First-principles data

Crystal; Space group; Case; Method; Remark; Result; observed
Rb2CuCl3; I4/mmm; -; MACE-MPA-0 (machine-learned potential); -; bulk elastic modulus 13 GPa; -
SrFeAl2; P21/m; -; PBEsol; -; "aggregate shear-wave velocity VS 2.730 km s⁻¹; Debye temperature ΘD from the average sound velocity 329.1 K"; -
Ni3S; C2/m; -; SOGGA; -; mean atomic volume 11.3 Å³/atom; -
IrAgCu2; P2/m; -; MACE-MPA-0 (machine-learned potential); without LO-TO splitting; highest-frequency Γ mode without LO–TO splitting 219 cm^-1; -
Nb5Sb; Cmmm; -; PET-OMat-S (machine-learned potential); -; E_form -0.11 eV atom⁻¹; -
V3Mn2Al; P4/mmm; -; SOGGA; doubtful: it includes the strain energy of another functional's geometry; E_form -0.23 eV atom⁻¹; -
TaNbO4; Pmn21; -; LDA; -; D(E) averaged from about 0.4 eV below to about 0.4 eV above EF 0.439 states/eV per atom; -
CdMn3Se2Te2; R3m; at 2 GPa; vdW-DF-C09; "not the ground state; doubtful: the gap is so narrow that the bands may be crossed or inverted"; calculated bandgap energy 0.04 eV; -
Ba2CdBi2; Cmc21; -; HSE06; -; calculated minimum direct band gap 0.480 eV; -
Ag3Ru4; R-3m; biaxial ε∥ = -1%, (0001) plane; r2SCAN; -; strain component in the direction normal to (0001) 0.680 %; -
FeSn5; I4/mcm; -; PBEsol+DMFT; -; "maximum long-time d-shell magnetic moment in the paramagnetic phase 1.541 Bohr magnetons; largest instantaneous d-shell magnetic moment 2.219 Bohr magnetons; quasiparticle mass renormalization 2.451"; -
Ba2Zn2As2O; I4/mmm; -; MACE-MPA-0 (machine-learned potential); -; bulk elastic modulus 33 GPa; -
Hf3Pb; Pm-3m; -; BLYP; -; "D(E) averaged from about 0.2 eV below to about 0.2 eV above EF 1.013 states/eV per atom; mean Fermi speed 2.908 10⁵ m/s"; -
BaLaAlO4; I4mm; -; vdW-DF-cx; -; mean atomic volume 13.5 Å³/atom; -
CaLuSi2; Amm2; -; r2SCAN+D3(BJ); -; "D(E) averaged from about 0.2 eV below to about 0.2 eV above EF 0.476 states/eV per atom; mean Fermi speed 4.279 10⁵ m/s"; -
rock-salt SnTe; Fm-3m; -; PBEsol; -; "optical reflectivity at a wavelength of 589 nm 72.66 %; n(589 nm) 3.192; extinction coefficient at 589 nm 5.396; n(193 nm) 1.475; extinction coefficient at 193 nm 2.108"; refractive index 6.5
Ga2Al5Sb7; R3m; -; PBEsol; without LO-TO splitting; highest-frequency Γ mode without LO–TO splitting 327 cm^-1; -
Rh5PtAl6; Cmmm; -; vdW-DF-C09; -; mean atomic volume 13.6 Å³/atom; -
Ba2ZnF6; I4/mmm; -; PBEsol; -; "photon energy at which the absorption coefficient reaches 10 μm⁻¹ 6.223 eV; optical reflectivity at a wavelength of 589 nm 6.392 %; n(589 nm) 1.677; extinction coefficient at 589 nm 0.000; n(193 nm) 1.951; extinction coefficient at 193 nm 0.195"; -
YC12; Fm-3m; at the lattice parameters of YB12; SCAN; -; D(E) averaged from about 0.4 eV below to about 0.4 eV above EF 0.331 states/eV per atom; -
brownmillerite-type Sr2In2O5; -; biaxial ε∥ = +0.8%, (100) plane; r2SCAN; doubtful; hole conductivity effective mass (directional harmonic mean) 0.764 m0; -
Cu2MnZrS4; Fmm2; -; HSE06; -; "hole conductivity effective mass (directional harmonic mean) 1.456 m0; largest local magnetic moment (spin contribution) 4.443 Bohr magnetons"; -
TaZrSe2; P63/mmc; -; r2SCAN+SOC; -; D(E) averaged from about 0.2 eV below to about 0.2 eV above EF 1.042 states/eV per atom; -
211 MAX phase Nb2AlC; -; -; LDA; -; D(E) averaged from about 0.2 eV below to about 0.2 eV above EF 0.403 states/eV per atom; -
C2HCl5; Pnma; at 2 GPa; rVV10; -; mean atomic volume 18.5 Å³/atom; -
LaGa2; Fd-3m; -; PBEsol; -; "D(E) averaged from about 0.2 eV below to about 0.2 eV above EF 0.591 states/eV per atom; GH 44.35 GPa; VRH Young's modulus 110.8 GPa; second-order elastic constant C11 144.0 GPa; second-order elastic constant C12 38.51 GPa; second-order elastic constant C44 39.49 GPa"; -
Co3CuNi2; P3m1; -; PBEsol; -; "D(E) averaged from about 0.2 eV below to about 0.2 eV above EF 1.002 states/eV per atom; degree of spin polarisation around EF -66.86 %; largest local magnetic moment (spin contribution) 1.620 Bohr magnetons"; -
Ba2Sr2Zn; I4/mmm; ε_[100] = +0.75%, uniaxial; r2SCAN; -; "c lattice constant 27.70 angstrom; volumetric mass density 3.497 g/cm^3; mean nearest-neighbor separation 3.792 angstrom; shortest bond length from Zn to its first coordination sphere 3.528 angstrom; longest center-to-vertex distance in the Zn coordination polyhedron 3.528 angstrom; mean strain normal to the load axis -0.208 %"; -
K3InF6; I4/m; -; HSE06; -; calculated minimum direct band gap 7.674 eV; -
HfAgCuAl; F-43m; -; PET-OMat-S (machine-learned potential); -; lowest ω_opt(Γ) (< 0 if imaginary) 118.0 cm^-1; -
VTi2Si2C5; P3m1; at the lattice parameters of NbTi2Si2C5; HSE06; -; calculated bandgap energy 0.00 eV; -
HgWO4; I41/a; -; BEEF-vdW; -; mean atomic volume 14.0 Å³/atom; HgWO4 (C2/c): volume 13.47 Å³/atom (295 K, diffraction)